First-principles data

## SbTe4 (C2/m), (010) surface
r2SCAN+rVV10 results
remark: perhaps lowered by a distortion
surface formation energy: 0.27 J m⁻²

## Cu3ZnGa3 (R3m)
DFT (r2SCAN) results
atomic volume: 14.1 Å³/atom

## CsNb2O6 (Fd-3m)
DFT (r2SCAN) results
calculated density: 4.70 g cm⁻³
energy above the lowest-energy combination of other phases: 130 meV/atom
cohesive energy per atom: 5.96 eV/atom
D(E$_F$): 0.50 per eV per atom

## Sr$_2$Eu(PO$_4$)$_2$ (R-3m, rhombohedral)
r2SCAN+rVV10 results
lowest optical phonon frequency: 37 cm-1

## Ni$_2$InO$_4$ (R-3m, rhombohedral)
hybrid DFT (HSE06) results
calculated density: 6.42 g cm⁻³
energy above the lowest-energy combination of other phases: 114 meV/atom

## LaTiSbO$_6$ (P6$_3$22, hexagonal)
r2SCAN+U, quasi-harmonic to first order results
orientation-averaged CLTE at 300 K calculated with r²SCAN+U: 4.5 ×10⁻⁶ K⁻¹
mean α$_L$ (r²SCAN+U, 300–1000 K): 5.7 ×10⁻⁶ K⁻¹
average Grüneisen parameter at 300 K (r2SCAN+U): 0.83
αK_T at 300 K from r²SCAN+U: 1.89 MPa/K

## Cu$_2$PdO$_4$ (I4$_1$/a, tetragonal)
r2SCAN+U results
atomic volume: 13.2 Å³/atom

## VO (P6$_3$/mmc, hexagonal)
r2SCANh results
atomic volume: 9.8 Å³/atom
experimental value: VO (Fm-3m): volume = 8.74 Å³/atom (diffraction)

## SrB2O4 (Pbcn)
HSE06, on the structure from r2SCAN, of the electrons alone, at long wavelengths results
HSE06 refractive index: 1.605
HSE06 birefringence: 0.137
experimental value: refractive index = 1.65 (powder, at 589 nm, middle principal value, grain immersion)

## Ta5Nb3O12 (R3)
hybrid DFT (HSE06) results
ΔH$_f$: -2.50 eV/atom

## CeS (Fm-3m, cubic)
DFT (r2SCAN) results
shear modulus: 45 GPa
modulus of elasticity in tension: 112 GPa

## InO(NO$_3$) (P2/c, monoclinic), start: r²SCAN
GW (G0W0@r2SCAN) results
calculated band gap: 4.94 eV

## cubic perovskite KBiO3 (Pm-3m)
r2SCAN, from the Fermi surface results
average unscreened plasma frequency: 2.52 eV

## CaPt$_3$O$_6$ (Immm, orthorhombic)
DFT (r2SCAN) results
fraction of the positive contribution to thermal expansion canceled by modes with negative Grüneisen parameters at 300 K (r2SCAN): 0.00 %
direction-averaged CLTE at 300 K (full QHA with r2SCAN): 6.9 ×10⁻⁶ K⁻¹

## ScV$_2$MoC$_3$H (R3m, rhombohedral), (01-15) facet
DFT (r2SCAN) results
surface formation energy: 1.82 J m⁻²

## LaGeAsO$_6$ (P312, trigonal)
hybrid DFT (HSE06) results
calculated E$_g$^dir: 6.07 eV

## Ga$_2$Al$_7$As$_9$ (P6$_3$cm, hexagonal)
r2SCAN+rVV10 results
calculated density: 4.08 g cm⁻³
energy above the lowest-energy combination of other phases: 4 meV/atom
cohesive energy per atom: 3.89 eV/atom

## Sr$_2$Hf$_2$Ta$_3$Fe$_4$Sb$_5$S$_2$ (I-4m2, tetragonal)
DFT (r2SCAN) results
net spin moment: 0.00 μ_B/atom

## Tl$_{12}$Ti$_5$O$_{16}$ (I23, cubic)
DFT (r2SCAN) results
calculated density: 6.23 g cm⁻³
energy above the lowest-energy combination of other phases: 169 meV/atom
cohesive energy per atom: 4.62 eV/atom

## YPdGeSi (Cmcm)
r2SCAN+rVV10 results
charge-current spin polarization P$_j$ (majority spin positive): 0.00 %
RMS Fermi velocity v$_F$,rms: 7.39 10⁵ m/s
minimum plasma frequency over all directions: 2.65 eV
resistivity–mean free path product: 16.9 10⁻¹⁶ Ω m²
best-axis resistivity scaling figure of merit ρ$_0$ × λ: 12.7 10⁻¹⁶ Ω m²
resistivity × electron MFP, worst axis: 47.9 10⁻¹⁶ Ω m²

## Ag$_2$AuSn$_5$P$_6$ (I-42m, tetragonal)
DFT (r2SCAN) results
shear modulus: 30 GPa
modulus of elasticity in tension: 78 GPa

## B$_2$NOF$_7$ (P1, triclinic), (100) facet
r2SCAN+rVV10 results
remark: may be polar
surface formation energy: 0.48 J m⁻²

## Y2Mo3O12 (C2/c), temperature: 300
Boltzmann equation in PET-MAD, on a structure that the potential relaxed and DFT didn't results
average lattice thermal conductivity at 300 K from the Boltzmann transport equation with a machine-learned potential: 1.31 W m⁻¹ K⁻¹
lattice contribution to the thermal conductivity at 300 K, maximum over all directions (Boltzmann transport, machine-learnt potential): 1.38 W m⁻¹ K⁻¹
LTC in the most thermally resistive direction at 300 K from the phonon Boltzmann equation with MLIP force constants: 1.21 W m⁻¹ K⁻¹
ratio of κ$_L$ along the most conductive direction to that along the least conductive at 300 K (Boltzmann transport, ML interatomic potential): 1.14
isotopically pure mean κ$_L$ at 300 K (MLIP, BTE): 1.31 W m⁻¹ K⁻¹
average phonon linewidth as a percentage of frequency at 300 K from a BTE calculation with a machine learning potential (MLP): 4.00 %

## ZrTi$_2$ (Cmcm, orthorhombic)
DFT (r2SCAN) results
atomic volume: 19.5 Å³/atom